Simulation summary

Ta3Nb5 [P4/mmm] | r2SCAN meta-GGA | N(E) within ~0.4 eV of E_F 1.360 states/eV per atom
Co3Ga2Al2 (0001) surface [R-3m], d_slab = 12.8 Å | DFT (PBEsol) | surface formation energy 1.6 J/m²
ScInTe3 [Cc], Lu on the Sc site (Lu_Sc), 1 in every 6 substituted | HSE06 hybrid DFT | calculated maximum gap around the Fermi energy 1.176 eV | calculated gap between the highest occupied and lowest unoccupied levels 1.176 eV
θ-TaN [P-6m2], Cl on the N site (Cl_N), 1 in every 18 substituted | r2SCAN meta-GGA | unit cell dimension a 2.959 Å | unit-cell parameter c 2.907 Å | doped-site bond distance d_avg, averaged over the 6 nearest neighbours 2.345 Å | relative change in mean atomic volume 2.332 %
ScBiO3 (001) surface [P2_1/c], d_slab = 11.3 Å | DFT (PBEsol) | calculated lowest direct band-gap energy E_dir 2.938 eV
Sr2IrO4 [I4/mmm] | r2SCAN meta-GGA | volume 14 A^3/atom [measured: Sr2IrO4 (I41/acd): volume 13.89 Å³/atom (diffraction)]
Ag3VSe4 [P-43m], neutral vanadium vacancy (Vac_V), 32-atom simulation cell, with respect to the elemental phases | HSE06 hybrid DFT (remark: doubtful: it includes the strain energy of another functional's geometry) | energy of formation 7.7 eV
In3AlPAs3 [Pm], neutral In interstitial, 32-atom cell, from the pure elements | PET-OMAD-S (machine-learned potential) | energy of formation 2.5 eV
Co3Al4 (10-11) surface [R-3m], d_slab = 3.4 Å | DFT (PBEsol) | E_vac − E_F 4.1 eV
Heusler TaCo2Al, Ni on the Co site (Ni_Co), 1 in every 16 substituted | r2SCAN+rVV10 | N(E) within ~0.4 eV of E_F 0.196 states/eV per atom | spin polarization near the Fermi level 80.83 % | net spin magnetic moment per cell 17 μ_B | largest single-site spin moment (m_max) 1.265 μ_B
TiCoAs [Pnma], (010) surface, 7.3 Å film | HSE06 hybrid DFT | calculated bandgap 0.0 eV
stibnite Sb2S3 [Pnma], Ta substituting for Sb (5-fold site), 1 in 16 | HSE06 hybrid DFT (remark: doubtful: it includes the strain energy of another functional's geometry) | ΔE_sub -0.3 eV
Ti8C3N2 [C2/m], Pb on the Ti site (Pb_Ti) (next to 3 C and 1 N), 1 in every 16 substituted | HSE06 hybrid DFT (remark: doubtful: it includes the strain energy of another functional's geometry) | ΔE_sub 6.0 eV
fcc Rh, vanadium substitutional, 12.5% V doping | DFT (PBEsol) | N(E) within ~0.4 eV of E_F 1.061 states/eV per atom
HfTa2AlC2 [P63/mmc] | HSE06 hybrid DFT | bulk modulus K 220 GPa
SnGeSb4Te8, Bi substituting for Te (site 1 of 4) in a sheet, 1 in 16 | WC | E_vac − E_F 4.9 eV
Pb4Cd2S3Se3 (010) surface [C2/m], d_slab = 6.2 Å | r2SCAN+rVV10+SOC (remark: doubtful: it includes the strain energy of another functional's geometry) | surface formation energy 0.7 J/m²
Sc2MoSi2 [P4/mbm] | DFT (PBEsol) | formation enthalpy -0.7 eV atom⁻¹
MgTiF6 [Fm-3m], Cu on the Mg site (Cu_Mg), 1 in every 8 substituted | r2SCAN+D3(BJ)-ATM | ΔE_sub 6.8 eV
Ba5SnS6 [C2/m], neutral Ar interstitial, 36-atom cell, from the pure elements | HSE06 hybrid DFT | energy of formation 2.5 eV
SrCa2PbTe4 [P2/m], neutral Sr vacancy (V_Sr), 32-atom simulation cell | r2SCAN meta-GGA | mean outward displacement of first-shell atoms from the defect site 0.018 Å | displacement d_max of the most displaced host atom 0.129 Å
V2GaC (11-20) surface [P6_3/mmc], d_slab = 4.4 Å | DFT-LDA | N(E) within ~0.2 eV of E_F 0.488 states/eV per atom
ScZrCoSi2 (010) surface [C2/m], d_slab = 7.7 Å | HSEsol (remark: doubtful: it includes the strain energy of another functional's geometry) | surface formation energy 2.6 J/m²
Ga3Al2P3Sb2 (11-20) surface [R3m], d_slab = 4.0 Å | DFT-LDA | calculated bandgap 1.7 eV